Computed values

Within hybrid DFT (HSE06), Ba2V2O7 in C2/m is found to have a calculated maximum bandgap in the neighbourhood of the Fermi energy of 4.883 eV and a calculated energy gap between occupied and unoccupied states of 4.883 eV. Measurements on Ba2V2O7 (P-1) find a band gap of 3.09 eV (powder, UV-visible absorption edge).

A neutral selenium monovacancy in a sheet of PdSeO3 (40-atom supercell) was studied in hybrid DFT (HSE06), where its calculated maximum bandgap in the neighbourhood of the Fermi energy equals 1.852 eV, its calculated energy gap between occupied and unoccupied states equals 1.852 eV, its net spin magnetisation per cell equals 2 Bohr magnetons and its highest spin moment of any atom equals 0.603 Bohr magnetons.

Aluminum-site titanium (next to 2 As and 2 P) in Al3PAs2 in Imm2 (1-in-15 replacement) was studied in hybrid DFT (HSE06) (remark: doubtful), where its calculated maximum bandgap in the neighbourhood of the Fermi energy equals 1.792 eV.

Within DFT-LDA, sulfur-site antimony in WMoSSe3 in Pmm2 (1-in-8 replacement) is found to have a calculated maximum bandgap in the neighbourhood of the Fermi energy of 0.750 eV and a calculated energy gap between occupied and unoccupied states of 0.000 eV.

Within TM, a neutral In-on-Al antisite (site 2 of 5) in In2Al5As5Sb2 in Cm (42-atom cell) is found to have a calculated maximum bandgap in the neighbourhood of the Fermi energy of 0.515 eV and a calculated energy gap between occupied and unoccupied states of 0.515 eV.

Bismuth-site tin in Cs2Rb2HgBi2 in R-3m (1-in-8 replacement) was studied in DD-r²SCANH (remark: doubtful), where its calculated maximum bandgap in the neighbourhood of the Fermi energy equals 1.073 eV and its calculated energy gap between occupied and unoccupied states equals 1.073 eV.

A neutral lead monovacancy (site 2 of 4) in Pb4Sn4SeTe7 in Cm (48-atom supercell) was studied in hybrid DFT (HSE06), where its calculated maximum bandgap in the neighbourhood of the Fermi energy equals 0.734 eV and its calculated energy gap between occupied and unoccupied states equals 0.000 eV.

Within r²SCAN+SOC, chalcopyrite ZnSiP2 in I-42d is found to have a calculated maximum bandgap in the neighbourhood of the Fermi energy of 1.541 eV and a calculated energy gap between occupied and unoccupied states of 1.541 eV. Experiment gives it a band gap of 2.1 eV (chalcopyrite).